{"compound": "CaIrSn", "space_group": "P31m", "method": "r2SCAN", "electronic density of states near the Fermi level (within about 0.4 eV) [states/eV per atom]": 0.462}
{"compound": "YCo₃", "space_group": "C2/m, No. 12", "method": "PBEsol", "electronic density of states near the Fermi level (within about 0.4 eV) [states/eV per atom]": 1.334, "spin polarisation in the vicinity of the Fermi level [%]": -55.36, "largest atomic spin magnetic moment [μB]": 1.440, "measured": "YCo3 (R-3m): ordered moment 0.65 μB (for Co, 50 K, neutron powder diffraction)"}
{"compound": "Ca₃Pd₂Ag", "space_group": "P4/mmm, No. 123", "system": "Mg_Ag center, 1 of 4 replaced", "method": "LDA", "electronic density of states near the Fermi level (within about 0.4 eV) [states/eV per atom]": 0.417}
{"compound": "Co2AuSn", "space_group": "Pmmm", "system": "neutral Sn-on-Au antisite, under +1% of biaxial strain in the (100) plane ({110} on the underlying tetragonal axes), 32-atom cell", "method": "r2SCAN", "electronic density of states near the Fermi level (within about 0.4 eV) [states/eV per atom]": 0.816, "spin polarisation in the vicinity of the Fermi level [%]": -51.41, "M_tot per cell [μB]": 19.83, "largest atomic spin magnetic moment [μB]": 1.496}